Simulation summary

[LDA] ReWS₄, 2D slab, +2% biaxial strain in its plane: density of states within about 0.2 eV of the Fermi level = 0.541 states/eV per atom
[r2SCAN] NiRuGdSi₂ [I4̄m2], +2.25% uniaxial strain along [001], other dimensions held: density of states within about 0.2 eV of the Fermi level = 0.433 states/eV per atom, spin polarisation near the Fermi level = 4.06 %, largest spin moment on one atom = 6.839 μB
[r2SCAN] Al₂O₂Se [I4/mmm]: density of states within about 0.2 eV of the Fermi level = 0.131 states/eV per atom
[PBEsol] AlNiFeAg [F4̄3m] (remark: doubtful): density of states within about 0.2 eV of the Fermi level = 0.750 states/eV per atom, spin polarisation near the Fermi level = -51.94 %
[LDA (VWN)] AgTi [Pm3̄m], on the lattice of MgAg: density of states within about 0.2 eV of the Fermi level = 1.225 states/eV per atom, mean Fermi velocity = 2.495 10⁵ m/s, spin polarisation near the Fermi level = 0.68 %, largest spin moment on one atom = 0.682 μB
[PBEsol] SiGe [P6₃/mmc] (remark: doubtful): density of states within about 0.2 eV of the Fermi level = 0.337 states/eV per atom, mean Fermi velocity = 11.96 10⁵ m/s
[LAK] TlAuSe₂ [I4̄m2], -0.5% biaxial strain in the (001) plane: density of states within about 0.2 eV of the Fermi level = 0.709 states/eV per atom, mean Fermi velocity = 3.889 10⁵ m/s
[revTPSS] TiN: density of states within about 0.2 eV of the Fermi level = 0.412 states/eV per atom, mean Fermi velocity = 7.213 10⁵ m/s
[WC] NiAs-type CrSb, +3.6% biaxial strain in the (10-10) plane: density of states within about 0.2 eV of the Fermi level = 0.534 states/eV per atom, mean Fermi velocity = 4.681 10⁵ m/s, spin polarisation near the Fermi level = 40.58 %, largest spin moment on one atom = 3.115 μB [lab value: CrSb (P63/mmc): ordered moment = 3.2 μB (for Cr, give or take 0.4, at 25 K, by polarised neutron diffraction, on a single crystal)]
[LDA] MoNbS₃Se [P3m1]: density of states within about 0.2 eV of the Fermi level = 0.462 states/eV per atom
[WC] GaInNAs [P3m1]: density of states within about 0.2 eV of the Fermi level = 0.319 states/eV per atom
[rSCAN] PtNi [Pm3̄m]: density of states within about 0.2 eV of the Fermi level = 1.452 states/eV per atom, mean Fermi velocity = 3.674 10⁵ m/s
[PBEsol] RuTiSr₂O₆ [P4/mmm], +2.4% biaxial strain in the (001) plane, other dimensions held: density of states within about 0.2 eV of the Fermi level = 0.384 states/eV per atom, energy relative to the unstrained cell = 17.71 meV/atom, mean in-plane stress, positive in tension = 9.778 GPa
[PBEsol] hcp Ta [P63/mmc]: density of states within about 0.2 eV of the Fermi level = 1.254 states/eV per atom, mean Fermi velocity = 4.791 10⁵ m/s, energy relative to the P42/mnm structure = 283.2 meV/atom
[PBEsol] RuSTe [Cm], -1% biaxial strain in the (001) plane: density of states within about 0.2 eV of the Fermi level = 0.601 states/eV per atom, energy relative to the unstrained cell = 2.618 meV/atom, mean in-plane stress, positive in tension = -2.054 GPa
[LDA] TiV2 [Fd-3m], on the lattice of HfV2: density of states within about 0.2 eV of the Fermi level = 2.774 states/eV per atom, largest spin moment on one atom = 0.002 μB, spin polarisation near the Fermi level = -19.10 %
[r2SCAN+rVV10] TiMoS2Se2 [P3m1], +4.5% biaxial strain in the (0001) plane (remark: doubtful): density of states within about 0.2 eV of the Fermi level = 0.223 states/eV per atom
[optB88-vdW] Ge₄Si₃C [P3m1]: density of states within about 0.2 eV of the Fermi level = 0.079 states/eV per atom
[PBE] beta-brass (ZnCu) [Pm3̄m], -2.4% biaxial strain in the (110) plane: density of states within about 0.2 eV of the Fermi level = 0.248 states/eV per atom, mean Fermi velocity = 13.02 10⁵ m/s, energy relative to the unstrained cell = 10.82 meV/atom, mean in-plane stress, positive in tension = -6.063 GPa
[r2SCAN+rVV10] FeCl₂ [Fm3̄m] (remark: not the ground state; doubtful: the average over energy may be far from the value at the Fermi level itself, and can even change the other way): density of states within about 0.2 eV of the Fermi level = 1.769 states/eV per atom
[LAK] MoHfN₂ [P3m1], on the lattice of TiMoN2: density of states within about 0.2 eV of the Fermi level = 0.316 states/eV per atom, mean Fermi velocity = 2.518 10⁵ m/s
[r2SCAN] L12 Pt₃Sc [Pm3̄m]: density of states within about 0.2 eV of the Fermi level = 0.679 states/eV per atom, mean Fermi velocity = 4.037 10⁵ m/s, shear modulus (Hill average) = 100.9 GPa, Young's modulus (Hill average) = 262.6 GPa, elastic constant C11 = 319.6 GPa, elastic constant C12 = 169.9 GPa
[PBE] MoPC [Pmm2]: density of states within about 0.2 eV of the Fermi level = 0.496 states/eV per atom
[PBE] AlHf [P6̄m2], on the lattice of TiAl: density of states within about 0.2 eV of the Fermi level = 0.955 states/eV per atom, mean Fermi velocity = 4.136 10⁵ m/s
[revPBE] PtCo₃Cu₂ [Cmmm]: density of states within about 0.2 eV of the Fermi level = 1.236 states/eV per atom, spin polarisation near the Fermi level = -69.93 %, largest spin moment on one atom = 1.668 μB
[r2SCAN] SiIn [I4̄m2]: density of states within about 0.2 eV of the Fermi level = 0.444 states/eV per atom, mean Fermi velocity = 10.70 10⁵ m/s
[PBEsol] MoZrN₂ [P3̄m1], +3% biaxial strain in the (11-20) plane: density of states within about 0.2 eV of the Fermi level = 0.298 states/eV per atom, energy relative to the unstrained cell = 37.44 meV/atom, mean in-plane stress, positive in tension = 17.91 GPa
[r2SCAN] SnRh₂V [I4/mmm], -0.5% biaxial strain in the (001) plane: density of states within about 0.2 eV of the Fermi level = 0.698 states/eV per atom, mean Fermi velocity = 3.086 10⁵ m/s, spin polarisation near the Fermi level = 59.16 %, largest spin moment on one atom = 1.681 μB, energy relative to the unstrained cell = 0.634 meV/atom, mean in-plane stress, positive in tension = -1.192 GPa
[vdW-DF-cx] ZnSiN₂ [P6̄m2]: density of states within about 0.2 eV of the Fermi level = 0.270 states/eV per atom, mean Fermi velocity = 5.125 10⁵ m/s
[vdW-DF-C09] Al₂CoNi [P4/mmm], on the lattice of RuCoAl2: density of states within about 0.2 eV of the Fermi level = 0.557 states/eV per atom, mean Fermi velocity = 4.185 10⁵ m/s, spin polarisation near the Fermi level = 10.31 %, largest spin moment on one atom = 0.452 μB
[PBE] GaCuRbN₂ [P4̄m2], on the lattice of RbCuAlN2: density of states within about 0.2 eV of the Fermi level = 0.408 states/eV per atom, spin polarisation near the Fermi level = 3.53 %, largest spin moment on one atom = 0.376 μB
[LDA] Au₇Pd [Fm3̄m]: density of states within about 0.2 eV of the Fermi level = 0.302 states/eV per atom